Compound, Symmetry, System, Method, Theoretical band-gap energy [eV], observed
CuI, P-3m1, -, HSE06+D3, 2.94, "CuI (zincblende, F-43m): band gap = 3.1 eV"
K₂PbSeTe, "P2₁/m, #11", -, HSE06, 1.59, -
SrYAl4, F-43m, -1% biaxial strain in the (110) plane, r2SCAN+SOC, 0.00, -
tetraindium tritelluride (In₄Te₃), "R3̄m, #166", -, HSE06, 0.00, In4Te3 (Pnnm): band gap = 0.48 eV
ordered Al₀.₇₅Ga₀.₂₅N, "P6₃mc, #186", -, PBEsol, 3.48, "Al0.75Ga0.25N (alloy, wurtzite, P63mc): band gap = 5.25 eV (film, 300 K, deep-UV photoluminescence)"
Co2GaGe, Fm-3m, +4.5% biaxial strain in the (001) plane, HSE06, 0.00, -
Ga3PN2, Cmc21, on the lattice of Ga3AsN2, HSE06, 2.61, -
Cs₃AuI₂, "I4/mmm, #139", -, DSH, 4.53, -